We ran PET-MAD-S 1.6 (machine-learned potential) on SrCaF4 [Cmmm] and found that its cell volume per atom is 17.7 Å^3/atom.
We ran TM on Mg₄Mn₄Si₃Ge [I4mm, tetragonal] (+1.5% uniaxial strain along [110]) (remark: not the ground state; doubtful: the cell isn't fully relaxed) and found that its cell volume per atom is 15.4 Å^3/atom.
When ordered Mg₀.₅Zn₀.₅Te [P4̄m2, tetragonal] is calculated with r2SCAN, the cell volume per atom is 31.1 Å^3/atom.
When GeS2 [I-42d] (-1.2% biaxial strain in the (110) plane) is calculated with PBEsol, the cell volume per atom is 23.2 Å^3/atom. As measured, unstrained GeS2 (I-42d) has a volume of 22.88 Å³/atom (diffraction).
When AuPd2Zn [P4/mmm] is calculated with r2SCAN, the cell volume per atom is 15.2 Å^3/atom.
We ran PET-OMAD-S (machine-learned potential) on InAl3GaPAs4 [Cm] and found that its cell volume per atom is 23.3 Å^3/atom.
We ran HSE06 on Ba₂CuAgO₈ [P1, triclinic] and found that its cell volume per atom is 15.3 Å^3/atom.
When Ag₂HgSiS₂Se₂ [C2, monoclinic] is calculated with rev-vdW-DF2, the cell volume per atom is 24.1 Å^3/atom.